Calculated properties

DFT (LDA) gives AlTlBiAsTe4 (P2/m) (remark: doubtful: the cell and its end members may not have kept one structure) an enthalpy of mixing ΔH_mix from the P2/m end members Tl2BiAsTe4 and Al2BiAsTe4 of 56.35 meV atom⁻¹.
SOGGA gives Sn2GaSbS5 (R3m, no. 160) (remark: doubtful: it includes the strain energy of another functional's geometry) an E_f of -0.3 eV per atom.
SevenNet-0 (machine-learned potential) gives intermetallic Ti3Nb3Ir2 (Pmm2, no. 25) an E_f of -0.5 eV per atom.
LAK gives intermetallic ZrAgIn2 (P4/mmm, no. 123) an E_f of -0.2 eV per atom.
r2SCAN+D3(BJ) gives RbBe2BO3F2 (R32, no. 155) a volume of 12 Å³ per atom. In the lab, it shows a volume of 12.53 Å³/atom (293 K, diffraction).
DFT (r2SCAN) gives ordered Sn0.25Si0.25Ge0.5 (R3m, no. 160) (under 0.5 GPa pressure) an electronic density of states near the Fermi level (within about 0.2 eV) of 0.020 states/eV per atom.
hybrid DFT (HSE06) predicts that intermetallic Ta8Cu (I4/mmm, no. 139) has an E_f of 0.0 eV per atom.
DFT-PBEsol predicts that ScTi3Sb2P2 (P3m1, no. 156) (remark: without LO-TO splitting) has a highest-frequency Γ mode without LO–TO splitting of 409 cm^-1.
DFT-PBEsol gives ZrAl3-type Pd3In (ε_[001] = -1%, uniaxial) an electronic density of states near the Fermi level (within about 0.2 eV) of 0.474 states/eV per atom, a strain energy of 0.320 meV atom⁻¹ and a uniaxial stress σ (positive in tension) of -0.679 GPa.
DFT-PBEsol predicts that scandium manganese ruthenium silicide (Sc2Mn3RuSi4) (C222, no. 21) (remark: doubtful: it relaxed to a cell whose proportions differ from the given one's by over 8%) has a volume of 15 Å³ per atom.
Stillinger-Weber (force field) predicts that Cd4S2SeTe (R3m, no. 160) (ε_[1-100] = +0.75%, uniaxial) has a min. optical phonon freq. at Γ (imag. as negative) of 47.18 cm^-1.
PBEsol+U predicts that intermetallic SrMg2Au (Cmcm, no. 63) has an electronic density of states near the Fermi level (within about 0.2 eV) of 0.587 states/eV per atom.
TPSS gives CaZrTeO6 (P312, no. 149) (remark: doubtful) a m_h* (harmonic average over directions) of 5.667 m₀.
vdW-DF-cx predicts that scandium molybdenum oxide (Sc2MoO6) (I-42m, no. 121) (remark: doubtful: it includes the strain energy of another functional's geometry) has an E_f of -3.1 eV per atom.
vdW-DF2 gives intermetallic SrLa2Hg3 (P4/mmm, no. 123) a volume of 31 Å³ per atom.
DFT (r2SCAN) predicts that ZrNb2C2 (R-3m) has a resistivity ρ at 300 K of 18 μΩ·cm.